Computed values

Calculations on monoclinic In<sub>2</sub>Al<sub>2</sub>N<sub>3</sub>Sb (space group Cm, no. 8) with r²SCAN (remark: without LO-TO splitting) yield an ω<sub>max</sub>(Γ) of 698 cm-1.
Calculations on NbAs2 (space group C2/m) (+1% biaxial strain in the (001) plane) with r²SCAN (remark: without LO-TO splitting) yield an ω<sub>max</sub>(Γ) of 283 cm-1. Experimentally, unstrained NbAs2 (monoclinic, C2/m) has a highest zone-centre phonon of 300 cm⁻¹ (single crystal, 10 K, polarized Raman scattering).
Calculations on InGaS3 (space group P63/mmc) with vdW-DF3-opt2 (remark: without LO-TO splitting) yield an ω<sub>max</sub>(Γ) of 361 cm-1.
With r²SCAN, we obtain for orthorhombic GeSSe (space group I2<sub>1</sub>2<sub>1</sub>2<sub>1</sub>, no. 24) (remark: without LO-TO splitting) an ω<sub>max</sub>(Γ) of 382 cm-1.
Calculations on tetragonal GaO (space group I4/mmm, no. 139) with PBEsol (remark: without LO-TO splitting) yield an ω<sub>max</sub>(Γ) of 573 cm-1.
With PET-MAD-S 1.6 (machine-learned potential), we obtain for TiRh3 (space group Pm-3m) (-1.5% uniaxial strain along [111]) (remark: without LO-TO splitting) an ω<sub>max</sub>(Γ) of 234 cm-1.
Calculations on cubic Ba<sub>2</sub>MnTeO<sub>6</sub> (space group Fm-3m, no. 225) (+0.75% equibiaxial strain in (001)) with MACE-MPA-0 (machine-learned potential) (remark: not the ground state; without LO-TO splitting) yield an ω<sub>max</sub>(Γ) of 662 cm-1.
Calculations on trigonal BaCaZn<sub>2</sub>Pb<sub>2</sub> (space group P-3m1, no. 164) with PET-OMAD-S (machine-learned potential) (remark: without LO-TO splitting) yield an ω<sub>max</sub>(Γ) of 180 cm-1.
With r²SCAN, we obtain for La4Pd3PtBi4 (space group P-43m) (remark: without LO-TO splitting) an ω<sub>max</sub>(Γ) of 143 cm-1.
Calculations on cubic Sr<sub>6</sub>ZrO<sub>8</sub> (space group Fm-3m, no. 225) (at p = 2 GPa) with PBEsol (remark: without LO-TO splitting) yield an ω<sub>max</sub>(Γ) of 569 cm-1.
Calculations on monoclinic TaW<sub>2</sub>MoP<sub>4</sub> (space group C2, no. 5) with PBEsol (remark: without LO-TO splitting) yield an ω<sub>max</sub>(Γ) of 427 cm-1.
Calculations on tetragonal GaAl<sub>2</sub>PAs<sub>2</sub> (space group I-4m2, no. 119) with r²SCAN (remark: without LO-TO splitting) yield an ω<sub>max</sub>(Γ) of 423 cm-1.
With HISS, we obtain for tetragonal Ag<sub>2</sub>AuIn (space group P4/mmm, no. 123) (at the lattice parameters of Pd<sub>2</sub>AuIn) (remark: without LO-TO splitting) an ω<sub>max</sub>(Γ) of 196 cm-1.
With r2SCAN+D3(BJ), we obtain for orthorhombic AgNCO (space group Cmcm, no. 63) ((010) biaxial strain, ε<sub>∥</sub> = +1.6%, ε<sub>⊥</sub> = 0) (remark: without LO-TO splitting) an ω<sub>max</sub>(Γ) of 2173 cm-1.
With PBEsol, we obtain for trigonal Rh<sub>2</sub>In<sub>3</sub> (space group P-3m1, no. 164) (at p = 8 GPa) (remark: without LO-TO splitting) an ω<sub>max</sub>(Γ) of 226 cm-1.
Calculations on orthorhombic CoCuPd<sub>8</sub> (space group Cmmm, no. 65) with PBEsol (remark: without LO-TO splitting) yield an ω<sub>max</sub>(Γ) of 238 cm-1.
Calculations on orthorhombic MgCuPdAu (space group Pmmm, no. 47) with PBEsol (remark: without LO-TO splitting) yield an ω<sub>max</sub>(Γ) of 290 cm-1.
Calculations on tetragonal TaRu<sub>3</sub>In<sub>2</sub> (space group P4/mmm, no. 123) with HISS (remark: without LO-TO splitting) yield an ω<sub>max</sub>(Γ) of 257 cm-1.
With r2SCAN+D4, we obtain for SiS2 (space group C2221) (remark: without LO-TO splitting) an ω<sub>max</sub>(Γ) of 569 cm-1. In the lab, SiS2 (bulk chain structure of edge-sharing tetrahedra, Ibam) shows a highest zone-centre phonon of 630 cm⁻¹ (Raman).
Calculations on orthorhombic HgCd<sub>3</sub>O<sub>4</sub> (space group Pmmm, no. 47) (+3% [010] uniaxial strain) with LDA (remark: without LO-TO splitting) yield an ω<sub>max</sub>(Γ) of 415 cm-1.
Calculations on BaSr (space group Cmmm) with WC (remark: without LO-TO splitting) yield an ω<sub>max</sub>(Γ) of 101 cm-1.
With PET-MAD-S 1.6 (machine-learned potential), we obtain for tetragonal Sr<sub>4</sub>PbS<sub>5</sub> (space group I4/mmm, no. 139) (remark: without LO-TO splitting) an ω<sub>max</sub>(Γ) of 264 cm-1.
Calculations on tetragonal Zr<sub>2</sub>AgZn (space group P4/mmm, no. 123) with r²SCAN (remark: without LO-TO splitting) yield an ω<sub>max</sub>(Γ) of 183 cm-1.
Calculations on Ga5Al3Sb4As4 (space group Amm2) (+3% uniaxial strain along [100], other dimensions held) with r²SCAN (remark: without LO-TO splitting) yield an ω<sub>max</sub>(Γ) of 336 cm-1.
Calculations on orthorhombic InGaAsSb (space group Pmm2, no. 25) (-4.5% [100] uniaxial strain) with PBEsol (remark: without LO-TO splitting) yield an ω<sub>max</sub>(Γ) of 239 cm-1.
Calculations on ZnSnSb2 (space group I-42d) (+1.5% biaxial strain in the (110) plane, other dimensions held) with PBEsol (remark: without LO-TO splitting) yield an ω<sub>max</sub>(Γ) of 193 cm-1.
With LDA, we obtain for cubic PtCo<sub>3</sub> (space group Pm-3m, no. 221) (remark: without LO-TO splitting) an ω<sub>max</sub>(Γ) of 236 cm-1.
Calculations on BaMgTl2Cl6 (space group R-3) (on the lattice of SrMgTl2Cl6) with r²SCAN (remark: without LO-TO splitting) yield an ω<sub>max</sub>(Γ) of 294 cm-1.
With PBEsol, we obtain for LiRuF6 (space group P312) (+1% biaxial strain in the (11-20) plane) (remark: without LO-TO splitting) an ω<sub>max</sub>(Γ) of 639 cm-1.
Calculations on tetragonal Cs<sub>2</sub>K<sub>2</sub>Mg<sub>4</sub>Bi<sub>3</sub>Sb (space group I4mm, no. 107) with r²SCAN (remark: without LO-TO splitting) yield an ω<sub>max</sub>(Γ) of 259 cm-1.
With PBEsol, we obtain for tetragonal SrBe<sub>2</sub>As<sub>2</sub> (space group I4/mmm, no. 139) (remark: without LO-TO splitting) an ω<sub>max</sub>(Γ) of 520 cm-1.
Calculations on monoclinic InAlS<sub>3</sub> (space group C2/m, no. 12) with r2SCAN+D3(BJ) (remark: without LO-TO splitting) yield an ω<sub>max</sub>(Γ) of 502 cm-1.